HfCo2 in Fd-3m
functional: DFT-PBEsol
volume: 12.9 Å³/atom
measured: volume = 13.68 Å³/atom (diffraction)

monoclinic ZnCdO2 in Cm, no. 8
functional: DFT-PBE
volume: 14.6 Å³/atom

orthorhombic Ti2ZrBa3O9 in Pmm2, no. 25, +2.4% biaxial strain in the (001) plane
functional: DFT-PBE
volume: 14.4 Å³/atom

NbWMo2 in Fm-3m
functional: DFT-PBE
volume: 16.4 Å³/atom

trigonal PdCo2Fe3 in P-3m1, no. 164
functional: EAM (force field)
volume: 11.9 Å³/atom

cubic Ni21V2C6 in Fm-3m, no. 225
functional: DFT-PBE
volume: 9.5 Å³/atom

diamond-cubic germanium
functional: MS2
volume: 22.8 Å³/atom
measured: volume = 22.63 Å³/atom (298 K, diffraction)

LaLuAl2O6 in Imm2
functional: DFT-PBE
volume: 10.7 Å³/atom

orthorhombic Ga3NiDy in Cmcm, no. 63
functional: DFT-PBE
volume: 17.6 Å³/atom

trigonal Cd4Se3Te in P3m1, no. 156, +3% uniaxial strain along [0001]
functional: DFT-r2SCAN
volume: 30.7 Å³/atom

trigonal GaInSb2 in P3m1, no. 156, at 0.5 GPa
functional: DFT (LDA)
volume: 30.7 Å³/atom

trigonal Ga2BaH2 in P-3m1, no. 164
functional: DFT-PBEsol
volume: 16.6 Å³/atom
measured: volume = 17.40 Å³/atom (diffraction)

trigonal Ga2InScO6 in P-3m1, no. 164
functional: SevenNet-l3i5 (machine-learned potential)
volume: 11.6 Å³/atom

BiScO3 in Pm-3m
functional: DFT-PBEsol
volume: 13.0 Å³/atom
measured: BiScO3 (C2): volume = 13.73 Å³/atom (diffraction)

cubic arsenic(III) oxide
functional: r2SCAN+D3(BJ)
remark: doubtful: two programs disagree under rev-vdW-DF2
volume: 16.2 Å³/atom
measured: volume = 16.98 Å³/atom (diffraction)

monoclinic GeSi3O8 in C2/m, no. 12, -0.5% biaxial strain in the (100) plane
functional: DFT-PBEsol
volume: 8.2 Å³/atom

monoclinic VHfSe4 in Pc, no. 7, -0.75% biaxial strain in the (001) plane
functional: DFT-PBEsol
volume: 21.3 Å³/atom

rhombohedral lithium bismuthate (LiBiO3) in R-3c, no. 167, at 5 GPa
functional: DFT-r2SCAN
volume: 11.4 Å³/atom

cubic CsPbBr3 in Pm-3m
functional: MACE-MPA-0 (machine-learned potential)
volume: 43.5 Å³/atom
measured: volume = 40.45 Å³/atom (diffraction)

monoclinic Sn2GeSi3N8 in Pm, no. 6, +2.4% uniaxial strain along [001]
functional: DFT-PBE
volume: 12.8 Å³/atom

monoclinic Ge2SeTe in Cm, no. 8
functional: DFT-r2SCAN
volume: 25.8 Å³/atom

Al8P7As in Pmm2, -1% uniaxial strain along [010]
functional: DFT-PBE
volume: 21.1 Å³/atom

orthorhombic MoTiLi2O6 in Pmm2, no. 25
functional: PET-OMat-S (machine-learned potential)
volume: 12.4 Å³/atom

monoclinic V2SnNiO8 in C2/m, no. 12
functional: DFT-PBE
volume: 12.8 Å³/atom